At the WC level, the (101) surface of θ-Al2Cu (space group I4/mcm) (7.5 Å film) (remark: doubtful: it includes the strain energy of another functional's geometry) shows a surface energy of 1.27 J/m².
At the PBEsol level, a neutral vacancy on the Hf sublattice (site 1 of 2) in Hf₂O₈TiV (space group P1) (36-atom cell, from the pure elements) (remark: doubtful: it relaxed to a cell whose proportions differ from the given one's by over 8%) shows a formation energy E_f of 8.65 eV.
According to PBE, a (100) film of Au₃Na₂ (about 7 Å thick) has a calculated bandgap of 0.00 eV.
According to MACE-MPA-0 (machine-learned potential), the (11-20) surface of Al4P3As (space group R3m) (9.8 Å film) has a surface energy of 0.79 J/m².
According to rev-vdW-DF2, a sheet of FeSe (space group P4/nmm) (4 layers) (remark: doubtful) has a cleavage energy of 0.40 J/m².
According to EAM (force field), Al₄Cu (space group Immm) has a V/N of 14.3 Å³/atom.
At the SevenNet-0 (machine-learned potential) level, Mo incorporated on the Nb sublattice in NbSe₄V (space group P6̄m2) (1 in 4) (remark: doubtful: it includes the strain energy of another functional's geometry) shows a substitution energy E_sub of 0.36 eV.
At the PBEsol level, a Cu₂Pt(001) slab (space group I4/mmm) (14.7 Å film) shows a calculated bandgap of 0.00 eV.
At the r2SCAN level, the (010) surface of Sr2PdO3 (space group Immm) (6.0 Å film) shows a surface energy of 1.31 J/m².
At the LDA level, a sheet of r-BN (space group R3m) (2 layers) (remark: doubtful) shows a valence band maximum below the vacuum level of 6.28 eV.
At the PBE+D3(BJ) level, a neutral Se interstitial in HfS₃SeSn (space group P3m1) (24-atom cell, from the pure elements) shows a formation energy E_f of 2.01 eV.
At the PBE+D3(BJ) level, Bi₂Sb₄Se₂Te₇ (space group Cm) shows a V/N of 31.0 Å³/atom.
According to SevenNet-l3i5 (machine-learned potential), Al₃N₄Y (space group Cmmm) has a V/N of 10.0 Å³/atom.
In experiments on bulk Ag2BaS4Sn (orthorhombic, I222), the band gap is 1.88 eV (single crystal). At the HSEsol level, an Ag₂BaS₄Sn(010) slab (space group I222) (3.6 Å film) shows a calculated bandgap of 3.07 eV.
According to PBEsol, Nb substituting for W in WO3 (space group Cmcm) (12.5% Nb) has a length of lattice vector a of 5.459 Å, a unit-cell parameter b of 5.468 Å, a unit cell dimension c of 7.549 Å, an average of the 6 shortest interatomic distances from the doping site of 1.973 Å and a lattice volume change on a per-atom basis of 0.821 %.
At the PBEsol level, a Ga₂S₄Zn(101) slab (space group I4̄2m) (13.9 Å film) shows a valence band maximum below the vacuum level of 6.28 eV.
At the r2SCAN level, IrNiGaBi (space group Pmn21) shows an average DOS within approximately ±0.2 eV of the Fermi level of 0.486 states/eV per atom.
According to revPBE, the (11-20) surface of Pb2SSe (space group R-3m) (8.5 Å film) (remark: doubtful: it includes the strain energy of another functional's geometry) has a surface energy of 0.12 J/m².
According to PBE, a C54 Ge₂Ti(100) slab (space group Fddd) (3.7 Å film) has an electron work function of 3.80 eV.
According to PBE, a sheet of SnGeS2Te2 (remark: doubtful) has an electron work function of 5.19 eV.
According to PBEsol, LuO₇ScSi₂ (space group C2) has a static εr of 9.8.
Measurements on AlN (P63mc) find a volume of 10.43 Å³/atom (diffraction). At the vdW-DF2 level, AlN (space group Fm-3m) shows a V/N of 8.9 Å³/atom.
According to PBE, AsB₆N₃P₂ (space group P31m) (remark: doubtful: it includes the strain energy of another functional's geometry) has an enthalpy of formation of -0.09 eV/atom.
At the PBE level, a GeN₂Zn(112̄0) slab (space group R3m) (6.4 Å film) shows a valence band maximum below the vacuum level of 5.62 eV.